Calculated properties

| Crystal | Symmetry | System | Method | Result | observed |
|---|---|---|---|---|---|
| Ar$_{2}$FeScF$_{6}$ | Fm-3m, #225 | - | r2SCAN+U | net spin moment 0.00 μB/atom | - |
| Be$_{5}$As$_{2}$Se$_{2}$ | P-4m2, #115 | - | diffusion Monte Carlo on cohesion (with LDA's fixed nodes, against r2SCAN) | ΔE$_{coh}$ (DMC − DFT) -0.21 eV per atom | - |
| SiCCl4F4 | P-43m | - | r2SCAN+rVV10 | heat of formation -1.81 eV per atom | - |
| Ba3MnSbF5 | P4/nmm | - | DFT (PBEsol) | net spin moment 0.00 μB/atom | - |
| LuCuSe$_{2}$ | P-42$_{1}$m, #113 | - | r2SCAN meta-GGA | heat of formation -1.32 eV per atom | - |
| LiTiP$_{2}$S$_{6}$ | P312, #149 | - | r2SCAN+rVV10 | net spin moment 0.00 μB/atom | - |
| FeRuIr | Amm2, #38 | transition: Néel | PBE force theorem, mean field | Néel temperature in the mean-field approximation (force theorem) 754 K | - |
| La2Rh4P3 | I-4m2 | - | r2SCAN meta-GGA | heat of formation -1.24 eV per atom | - |
| Ba2Fe2O5 | I-42m | - | r2SCAN+rVV10 | mean atomic volume 14.6 Å³ per atom | - |
| Hg$_{3}$S$_{2}$Cl$_{2}$ | C222, #21 | - | r2SCAN meta-GGA | mean atomic volume 28.1 Å³ per atom | Hg3S2Cl2 (I213): volume 25.52 Å³/atom (diffraction) |
| Zr$_{2}$Br$_{3}$Cl | Pm, #6 | - | DD-r2SCANH with spin-orbit coupling | theoretical band gap 0.61 eV | - |
| Ca$_{2}$MgMn$_{2}$As$_{2}$O$_{2}$ | I-4m2, #119 | - | r2SCAN meta-GGA | density 4.38 g/cm^3; decomposition energy (negative if stable) 236 meV per atom; cohesion energy 4.29 eV per atom; density of states at the Fermi energy 0.16 per eV per atom | - |
| Hf$_{4}$Ru$_{7}$As$_{6}$ | Im-3m, #229 | - | DFT (PBE) | heat of formation -0.63 eV per atom | - |
| CsFeF$_{4}$ | I4$_{1}$/a, #88 | - | r2SCAN+U | net spin moment 0.00 μB/atom | - |
| arsenopyrite-type RhP2 | P21/c | - | r2SCAN+rVV10 | mean atomic volume 15.0 Å³ per atom | - |
| NdFeNi$_{3}$B | P6/mmm, #191 | - | r2SCAN meta-GGA | density 8.23 g/cm^3; decomposition energy (negative if stable) 37 meV per atom; density of states at the Fermi energy 0.60 per eV per atom | - |
| Ba3CdON2 | #123 | - | a learned potential, harmonic, on a structure that the potential relaxed and DFT didn't | lowest zone-center optical phonon frequency (MLIP, imaginary shown as negative) 64 cm^-1; highest Γ-point phonon frequency without LO-TO splitting (machine-learning potential) 556 cm^-1; lowest phonon frequency at cell-doubling wavevectors from a machine-learning potential (negative if imaginary) 30 cm^-1; most negative phonon frequency (MLIP, 0 if no imaginary modes) 0 cm^-1; highest phonon wavenumber calculated with a machine-learning force field 608 cm^-1; MLIP-predicted mean phonon wavenumber 186 cm^-1 | - |
| Li$_{2}$TcCl$_{6}$ | C2/m, #12 | - | r2SCAN meta-GGA | density 2.65 g/cm^3; decomposition energy (negative if stable) -43 meV per atom; cohesion energy 3.42 eV per atom | - |
| BaNiS$_{2}$ | P4/nmm, #129 | - | r2SCAN meta-GGA | density 4.82 g/cm^3; decomposition energy (negative if stable) 10 meV per atom; cohesion energy 4.58 eV per atom; density of states at the Fermi energy 0.30 per eV per atom | density 4.93 g/cm³ (tetragonal, single crystal, from cell volume, X-ray) |
| TiAu$_{2}$ | I4/mmm, #139 | no spin | r2SCAN meta-GGA | mean atomic volume 16.8 Å³ per atom | TiAu2 (I4/mmm): volume 16.74 Å³/atom (diffraction) |
| Cs2Al2U3O13 | R-3m | - | r2SCAN+U | net spin moment 0.00 μB/atom | - |
| ZnFeO$_{3}$ | P-1, #2 | - | r2SCAN+U | mean atomic volume 10.1 Å³ per atom | - |
| CaFe$_{3}$O$_{4}$ | P4$_{2}$/mmc, #131 | - | DFT (PBE) | maximum on-site magnetic moment 2.86 μ_B; saturation magnetisation μ_0M_s 0.54 T; absolute value of the spin polarization at E$_{F}$ 37 %; FM stabilisation energy against the most favourable competing order -35 meV per magnetic atom | - |
| Os$_{2}$Rh$_{2}$Ir | R-3m, #166 | - | r2SCAN meta-GGA | net spin moment 0.00 μB/atom | - |